First-principles data

Calculations on TiHfPb2O6 (Cm, No. 8) with SCAN+rVV10 yield an average volume per atom of 13.9 Å³/atom.
With HSE06 hybrid DFT, we obtain for Ni2TiSi2 (P4/mbm, No. 127) (remark: doubtful: it includes the strain energy of another functional's geometry) a formation energy per atom of -0.52 eV/atom.
Calculations on BaMgRh2N2 (P4/mmm) with PET-OMAD-S (machine-learned potential) yield an average volume per atom of 17.5 Å³/atom.
With HSE06 hybrid DFT, we obtain for PtHfBa2O6 (Fm-3m, No. 225) a theoretical lowest direct band-gap energy E_dir of 3.298 eV.
Calculations on AuLi5O2Te (P4/mmm, No. 123) with PET-OMAD-S (machine-learned potential) (remark: without LO-TO splitting) yield a maximum zone-center phonon frequency (no LO-TO splitting) of 595 1/cm.
With HSE06 hybrid DFT, we obtain for Ba2SSe (R3m, No. 160) a theoretical VBM–CBM gap of 3.02 eV.
With PET-OMAD-S (machine-learned potential), we obtain for Al2ZnTa (P4/mmm, No. 123) a formation energy per atom of -0.18 eV/atom.
With DFT-LDA, we obtain for K6Au2IBr3 (C2) (remark: doubtful: it includes the strain energy of another functional's geometry) a formation energy per atom of -1.31 eV/atom.
With DFT (PBEsol), we obtain for Zn6MoZr (P4/mmm, No. 123) a compression modulus of 118 GPa.
With r2SCAN meta-GGA, we obtain for AgAuCuLa (R3m, No. 160) a basal-plane ρλ of 13.70 10⁻¹⁶ Ω m² and a ρ × λ parallel to the c axis of 23.23 10⁻¹⁶ Ω m².
With PET-OMat-S (machine-learned potential), we obtain for AgAlS2 (P-4m2) (at 1 GPa) an average volume per atom of 21.3 Å³/atom. When AgAlS2 (P3m1) at ambient pressure is measured, the volume is 18.14 Å³/atom (diffraction).
With MS-PBEl, we obtain for BaSiTe3 (P-1, No. 2) a formation energy per atom of -0.79 eV/atom.
With r2SCAN meta-GGA, we obtain for MgIn2 (R32) (remark: doubtful) a D(E) averaged from about 0.2 eV below to about 0.2 eV above EF of 0.374 states/eV per atom.
Calculations on HgZnSe2 (P3m1, No. 156) with Stillinger-Weber (force field) yield an average volume per atom of 25.3 Å³/atom.
With DFT (PBEsol), we obtain for Ca2CdNSb (P4/mmm) an elastic modulus C33 of 127.0 GPa, an elastic modulus C44 of 51.52 GPa, a Poisson's ratio (Hill) of 0.221, a longitudinal sound speed in the polycrystalline material of 4.995 km/s, a transverse wave speed cT in a polycrystalline solid of 2.990 km/s and a Debye temperature from elastic constants of 357.6 K.
With r2SCAN meta-GGA, we obtain for W2Nb (Fd-3m, No. 227) a conduction-electron mean free path at room temperature of 1.954 nm.